At the HSE06@PBE level, ordered Ga$_{0.5}$Al$_{0.5}$As in P3m1 (same cell size and shape as GaAlP$_2$) shows a calculated bandgap of 1.7 eV.
At the DFT-PBEsol level, LaBi5Al2O12 in Cm (remark: doubtful) shows a directionally averaged hole effective mass (harmonic mean) of 1.804 m₀.
At the DFT-PBE level, In$_2$AlNSb$_2$ in I$\bar{4}$m2 (under biaxial strain of -3% in the (001) plane) (remark: doubtful) shows an average DOS within approximately ±0.2 eV of the Fermi level of 0.307 states/eV per atom.
At the DFT (LDA) level, AuAlBr$_4$ in R$\bar{3}$m shows an average DOS within approximately ±0.2 eV of the Fermi level of 0.692 states/eV per atom.
According to DFT-PBE, MnP-type NiSi in Pnma (under biaxial strain of +1.2% in the (100) plane) has a volume per atom of 12 Å³ per atom. Measurements on unstrained NiSi (Pnma) find a volume of 12.15 Å³/atom (diffraction).
According to DFT (LDA), InSc$_2$N$_3$ in P$\bar{3}$m1 (under biaxial strain of +0.8% in the (0001) plane) has a calculated bandgap of 1.0 eV.
According to DFT-PBE, Si6GeC5 in P31m (+1% biaxial strain in the (0001) plane) has a directionally averaged hole effective mass (harmonic mean) of 0.523 m₀, an E$_{strained}$ − E$_{unstrained}$ of 2.966 meV atom⁻¹ and a ⟨σ$_∥$⟩ (tension positive) of 4.439 GPa.
At the DFT (LDA) level, CdPbSSe in R3m shows an E$_f$ of -0.4 eV/atom.
According to DFT-PBE, CdZnSiO$_4$ in Pmma has a volume per atom of 11 Å³ per atom.
At the HSE06@PBE level, orthorhombic perovskite BaPbO$_3$ (+1% axial strain along [100] at fixed cross-section) shows a calculated lowest direct band-gap energy E$_{dir}$ of 0.475 eV.
According to PET-OMAD-S (machine-learned potential), Ti2NbVSi4 in Pmmm has a volume per atom of 14 Å³ per atom.
According to DFT-PBEsol, calcite-type GaBO$_3$ ([1$\bar{1}$00] axis strained uniaxially by -1%) has an average electron effective mass of 0.59 m₀.
At the rev-vdW-DF2 level, InPtAgGa in F$\bar{4}$3m shows an E$_f$ of 0.0 eV/atom.
According to DFT-PBE, VNi9Al2 in P4/mmm has an E$_f$ of -0.4 eV/atom.
At the MACE-MPA-0 (machine-learned potential) level, Ti$_2$Si$_3$C$_5$ in P3m1 shows a shear modulus (VRH average) of 77.52 GPa, an aggregate Young's modulus Y (VRH) of 201.5 GPa, an elastic stiffness c11 of 317.4 GPa, an elastic stiffness c12 of 140.0 GPa, an elastic stiffness c13 of 92.88 GPa and an elastic stiffness c33 of 248.2 GPa.
According to MACE-MPA-0 (machine-learned potential), Cu$_3$Sn in P6$_3$/mmc ([1$\bar{1}$00] axis strained uniaxially by -1.5%) has an E$_{strained}$ − E$_{unstrained}$ of 0.881 meV atom⁻¹ and a tension-positive uniaxial stress of -1.324 GPa.